DFT results

| compound | symmetry | case | theory | result | lab value |
|---|---|---|---|---|---|
| Al2PN | R3m, No. 160 | - | DFT (LDA) | average volume per atom 14.6 Å³/atom | - |
| tantalum tungsten molybdenum phosphide TaWMoP3 | P-6, No. 174 | - | PET-OMAD-S (machine-learned potential) | average volume per atom 14.6 Å³/atom | - |
| fluorite-type In2Au | - | ε_biax = +1% in the (111) plane | DFT-PBEsol | resistivity–mean free path product in the basal plane 11.26 10⁻¹⁶ Ω m²; ρ_0λ along c 11.69 10⁻¹⁶ Ω m²; average in-plane normal stress (+ tensile, − compressive) 0.968 GPa | - |
| Au2PdSn | P-6m2 | - | MS2 | mean density of states in a window of roughly ±0.2 eV centred on E_F 0.472 states/eV per atom; average Fermi velocity 7.148 10⁵ m/s | - |
| sodium aluminum silicide NaAlSi | P4/nmm, No. 129 | - | DFT-PBEsol | average volume per atom 20.5 Å³/atom | volume = 21.03 Å³/atom (diffraction) |
| NaCl-type sodium iodide | - | - | DFT (LDA) | arithmetic mean of the Voigt and Reuss shear moduli 10.71 GPa; E_VRH 27.45 GPa; elastic tensor component C11 44.78 GPa; elastic tensor component C12 8.99 GPa; elastic tensor component C44 7.50 GPa; ν_VRH 0.281 | shear modulus = 8.4 GPa, Young's modulus = 21.85 GPa (NaCl structure, polycrystal, 298 K, Voigt-Reuss-Hill average of single-crystal constants, from single-crystal elastic constants), C11 = 30.1 GPa (at 300 K, on a single crystal), C12 = 9 GPa (cubic, single crystal, 298 K), C44 = 7.37 GPa (single crystal, 293 K, ultrasonic), Poisson's ratio = 0.271 (rock salt, single crystal, 295 K, Hill average of single-crystal constants, ultrasonic pulse) |
| ordered In0.75Al0.25N | R-3m, No. 166 | - | PET-OMat-S (machine-learned potential) | average volume per atom 11.9 Å³/atom | - |
| HfCd3 | I4/mmm | - | RPBE | mean density of states in a window of roughly ±0.2 eV centred on E_F 0.729 states/eV per atom; average Fermi velocity 4.468 10⁵ m/s | - |